r2SCAN+DMFT at 600 K with no U on the anions and a fixed double counting run on LiCu2Mn6Te9 (Imm2), double counting: fixed, bands: r2scan, kelvin: 600, wavelength: 5000 finished: paramagnet's gap in DMFT's optics = 0.0 eV, reflectance at 5000 nm by DMFT = 74 %, absorption coefficient at 5000 nm by DMFT = 16.0 per μm, weight of the conductivity under 0.5 eV by DMFT, as a share of the bands' = 67 %, solar absorptance of a flat surface by DMFT = 66 %, daylight transmittance of a metal's 10 nm film by DMFT = 53 %
r2SCAN+DMFT at 600 K with a fixed double counting run on YFeB4 (Pbam), double counting: fixed, bands: r2scan, kelvin: 600, wavelength: 5000 finished: paramagnet's gap in DMFT's optics = 0.0 eV, reflectance at 5000 nm by DMFT = 82 %, absorption coefficient at 5000 nm by DMFT = 22.9 per μm, weight of the conductivity under 0.5 eV by DMFT, as a share of the bands' = 96 %, solar absorptance of a flat surface by DMFT = 53 %, daylight transmittance of a metal's 10 nm film by DMFT = 31 %
r2SCAN+DMFT at 600 K with no U on the anions and a fixed double counting run on Co3Hf3Sb2Sn (#44), double counting: fixed, bands: r2scan, kelvin: 600, wavelength: 5000 finished: paramagnet's gap in DMFT's optics = 0.0 eV, reflectance at 5000 nm by DMFT = 85 %, absorption coefficient at 5000 nm by DMFT = 21.9 per μm, weight of the conductivity under 0.5 eV by DMFT, as a share of the bands' = 86 %, solar absorptance of a flat surface by DMFT = 58 %, daylight transmittance of a metal's 10 nm film by DMFT = 21 %
r2SCAN+DMFT at 600 K with no U on the anions run on LiNi2O4 (Fd-3m), double counting: following, bands: r2scan, kelvin: 600, wavelength: 5000 finished: paramagnet's gap in DMFT's optics = 0.0 eV, reflectance at 5000 nm by DMFT = 88 %, absorption coefficient at 5000 nm by DMFT = 24.4 per μm, weight of the conductivity under 0.5 eV by DMFT, as a share of the bands' = 81 %, solar absorptance of a flat surface by DMFT = 66 %, daylight transmittance of a metal's 10 nm film by DMFT = 38 %
r2SCAN+DMFT at 600 K with a fixed double counting run on B12CrFe2 (#58), double counting: fixed, bands: r2scan, kelvin: 600, wavelength: 5000 finished: paramagnet's gap in DMFT's optics = 0.0 eV, reflectance at 5000 nm by DMFT = 79 %, absorption coefficient at 5000 nm by DMFT = 20.7 per μm, weight of the conductivity under 0.5 eV by DMFT, as a share of the bands' = 102 %, solar absorptance of a flat surface by DMFT = 56 %, daylight transmittance of a metal's 10 nm film by DMFT = 28 %
r2SCAN+DMFT at 600 K with no U on the anions and a fixed double counting run on KFe2As2 (I4/mmm), double counting: fixed, bands: r2scan, kelvin: 600, wavelength: 5000 (remark: as a metal, which may be false) finished: paramagnet's gap in DMFT's optics = 0.0 eV, reflectance at 5000 nm by DMFT = 70 %, absorption coefficient at 5000 nm by DMFT = 16.5 per μm, weight of the conductivity under 0.5 eV by DMFT, as a share of the bands' = 74 %, solar absorptance of a flat surface by DMFT = 57 %, daylight transmittance of a metal's 10 nm film by DMFT = 45 %; vs experiment: KFe2As2 (I4/mmm): band gap = 0 eV (a metal, no gap)
r2SCAN+DMFT at 600 K with no U on the anions and a fixed double counting run on LiCaFeAs2 (Cccm), double counting: fixed, bands: r2scan, kelvin: 600, wavelength: 5000 finished: paramagnet's gap in DMFT's optics = 0.0 eV, reflectance at 5000 nm by DMFT = 74 %, absorption coefficient at 5000 nm by DMFT = 16.6 per μm, weight of the conductivity under 0.5 eV by DMFT, as a share of the bands' = 101 %, solar absorptance of a flat surface by DMFT = 56 %, daylight transmittance of a metal's 10 nm film by DMFT = 43 %
r2SCAN+DMFT at 600 K with U = 9.4 eV and no U on the anions run on InNi2O4 (#227), u: 9.4, double counting: following, bands: r2scan, kelvin: 600, wavelength: 5000 finished: paramagnet's gap in DMFT's optics = 0.0 eV, reflectance at 5000 nm by DMFT = 80 %, absorption coefficient at 5000 nm by DMFT = 18.9 per μm, weight of the conductivity under 0.5 eV by DMFT, as a share of the bands' = 38 %, solar absorptance of a metal's flat surface by DMFT = 75 %, daylight transmittance of a metal's 10 nm film by DMFT = 69 %
r2SCAN+DMFT at 600 K with no U on the anions run on YNiO3 (Pnma), double counting: following, bands: r2scan, kelvin: 600, wavelength: 5000 finished: paramagnet's gap in DMFT's optics = 0.0 eV, reflectance at 5000 nm by DMFT = 83 %, absorption coefficient at 5000 nm by DMFT = 20.5 per μm, weight of the conductivity under 0.5 eV by DMFT, as a share of the bands' = 63 %, solar absorptance of a flat surface by DMFT = 70 %, daylight transmittance of a metal's 10 nm film by DMFT = 59 %
r2SCAN+DMFT at 600 K with U = 7 eV and no U on the anions run on GdFeO3-type lanthanum titanium trioxide, u: 7.0, double counting: following, bands: r2scan, kelvin: 600, wavelength: 633 (remark: as a metal, which may be false) finished: paramagnet's gap in DMFT's optics = 0.0 eV, reflectance at 633 nm by DMFT = 13 %, absorption coefficient at 633 nm by DMFT = 10.0 per μm, weight of the conductivity under 0.5 eV by DMFT, as a share of the bands' = 33 %, solar absorptance of a metal's flat surface by DMFT = 83 %, daylight transmittance of a metal's 10 nm film by DMFT = 82 %; vs experiment: LaTiO3 (Pnma): band gap = 0.2 eV (300 K, optical conductivity)
r2SCAN+DMFT at 600 K with no U on the anions run on O9Ru2Sr5 (#139), double counting: following, bands: r2scan, kelvin: 600, wavelength: 633 finished: paramagnet's gap in DMFT's optics = 0.0 eV, reflectance at 633 nm by DMFT = 11 %, absorption coefficient at 633 nm by DMFT = 5.7 per μm, weight of the conductivity under 0.5 eV by DMFT, as a share of the bands' = 78 %, solar absorptance of a metal's flat surface by DMFT = 71 %, daylight transmittance of a 10 nm film by DMFT = 84 %
r2SCAN+DMFT at 600 K with a fixed double counting run on CoFe3Y2 (#166), double counting: fixed, bands: r2scan, kelvin: 600, wavelength: 5000 finished: paramagnet's gap in DMFT's optics = 0.0 eV, reflectance at 5000 nm by DMFT = 83 %, absorption coefficient at 5000 nm by DMFT = 27.3 per μm, weight of the conductivity under 0.5 eV by DMFT, as a share of the bands' = 104 %, solar absorptance of a flat surface by DMFT = 36 %, daylight transmittance of a metal's 10 nm film by DMFT = 21 %
r2SCAN+DMFT at 600 K with a fixed double counting run on Fe5Ni4Si18 (#139), double counting: fixed, bands: r2scan, kelvin: 600, wavelength: 5000 finished: paramagnet's gap in DMFT's optics = 0.0 eV, reflectance at 5000 nm by DMFT = 93 %, absorption coefficient at 5000 nm by DMFT = 48.2 per μm, weight of the conductivity under 0.5 eV by DMFT, as a share of the bands' = 93 %, solar absorptance of a flat surface by DMFT = 44 %, daylight transmittance of a metal's 10 nm film by DMFT = 38 %
r2SCAN+DMFT at 600 K with no U on the anions run on N8Sc3Ti4 (#166), double counting: following, bands: r2scan, kelvin: 600, wavelength: 5000 finished: paramagnet's gap in DMFT's optics = 0.0 eV, reflectance at 5000 nm by DMFT = 94 %, absorption coefficient at 5000 nm by DMFT = 34.6 per μm, weight of the conductivity under 0.5 eV by DMFT, as a share of the bands' = 97 %, solar absorptance of a flat surface by DMFT = 66 %, daylight transmittance of a metal's 10 nm film by DMFT = 56 %
r2SCAN+DMFT at 600 K with J = 1.1 eV, no U on the anions and a fixed double counting run on Zn3Mn4GeN8 (R3m), j: 1.1, double counting: fixed, bands: r2scan, kelvin: 600, wavelength: 5000 finished: paramagnet's gap in DMFT's optics = 0.0 eV, reflectance at 5000 nm by DMFT = 70 %, absorption coefficient at 5000 nm by DMFT = 14.0 per μm, weight of the conductivity under 0.5 eV by DMFT, as a share of the bands' = 72 %, solar absorptance of a metal's flat surface by DMFT = 61 %, daylight transmittance of a metal's 10 nm film by DMFT = 44 %
r2SCAN+DMFT at 600 K with no U on the anions run on LaNb2O6 (#51), double counting: following, kelvin: 600, wavelength: 633 finished: paramagnet's gap in DMFT's optics = 0.0 eV
r2SCAN+DMFT at 600 K with no U on the anions run on NaRuO2 (C2/m), double counting: following, bands: r2scan, kelvin: 600, wavelength: 633 finished: paramagnet's gap in DMFT's optics = 0.0 eV, reflectance at 633 nm by DMFT = 13 %, absorption coefficient at 633 nm by DMFT = 6.1 per μm, weight of the conductivity under 0.5 eV by DMFT, as a share of the bands' = 74 %, solar absorptance of a metal's flat surface by DMFT = 79 %, daylight transmittance of a 10 nm film by DMFT = 85 %
r2SCAN+DMFT at 600 K with a fixed double counting run on Co2GaLa6 (#71), double counting: fixed, kelvin: 600, wavelength: 555 finished: paramagnet's gap in DMFT's optics = 0.0 eV, reflectance at 555 nm by DMFT = 62 %, absorption coefficient at 555 nm by DMFT = 87.2 per μm, weight of the conductivity under 0.5 eV by DMFT, as a share of the bands' = 100 %, solar absorptance of a metal's flat surface by DMFT = 37 %, daylight transmittance of a metal's 10 nm film by DMFT = 19 %
r2SCAN+DMFT at 600 K with a fixed double counting run on FeMn2Si (#216) finished: paramagnet's gap in DMFT's optics = 0.0 eV, reflectance at 5000 nm by DMFT = 63 %, solar absorptance of a flat surface by DMFT = 36 %
r2SCAN+DMFT at 600 K with no U on the anions and a fixed double counting run on ordered Cs0.5Na0.5Fe2As2 (#123), double counting: fixed, kelvin: 600, wavelength: 633 finished: paramagnet's gap in DMFT's optics = 0.0 eV, reflectance at 633 nm by DMFT = 40 %, absorption coefficient at 633 nm by DMFT = 40.5 per μm, weight of the conductivity under 0.5 eV by DMFT, as a share of the bands' = 75 %, solar absorptance of a metal's flat surface by DMFT = 57 %, daylight transmittance of a metal's 10 nm film by DMFT = 45 %
r2SCAN+DMFT at 600 K with no U on the anions run on Sr3Ni2(CN2)N2 (P-4m2), double counting: following, bands: r2scan, kelvin: 600, wavelength: 5000 finished: paramagnet's gap in DMFT's optics = 0.0 eV, reflectance at 5000 nm by DMFT = 71 %, absorption coefficient at 5000 nm by DMFT = 26.9 per μm, weight of the conductivity under 0.5 eV by DMFT, as a share of the bands' = 83 %, solar absorptance of a flat surface by DMFT = 69 %, daylight transmittance of a metal's 10 nm film by DMFT = 79 %
r2SCAN+DMFT at 600 K with a fixed double counting run on LaMn2Sn2Sr (#99), double counting: fixed, bands: r2scan, kelvin: 600, wavelength: 5000 finished: paramagnet's gap in DMFT's optics = 0.0 eV, reflectance at 5000 nm by DMFT = 65 %, absorption coefficient at 5000 nm by DMFT = 11.4 per μm, weight of the conductivity under 0.5 eV by DMFT, as a share of the bands' = 49 %, solar absorptance of a flat surface by DMFT = 54 %, daylight transmittance of a metal's 10 nm film by DMFT = 33 %
r2SCAN+DMFT at 600 K with no U on the anions and a fixed double counting run on Mn5FeAs4 (P-4m2), double counting: fixed, bands: r2scan, kelvin: 600, wavelength: 5000 finished: paramagnet's gap in DMFT's optics = 0.0 eV, reflectance at 5000 nm by DMFT = 71 %, absorption coefficient at 5000 nm by DMFT = 14.6 per μm, weight of the conductivity under 0.5 eV by DMFT, as a share of the bands' = 36 %, solar absorptance of a flat surface by DMFT = 52 %, daylight transmittance of a metal's 10 nm film by DMFT = 34 %
r2SCAN+DMFT at 600 K with no U on the anions run on CdNi2O4 (#166), double counting: following, bands: r2scan, kelvin: 600, wavelength: 5000 finished: paramagnet's gap in DMFT's optics = 0.0 eV, reflectance at 5000 nm by DMFT = 74 %, absorption coefficient at 5000 nm by DMFT = 15.3 per μm, weight of the conductivity under 0.5 eV by DMFT, as a share of the bands' = 40 %, solar absorptance of a flat surface by DMFT = 71 %, daylight transmittance of a metal's 10 nm film by DMFT = 51 %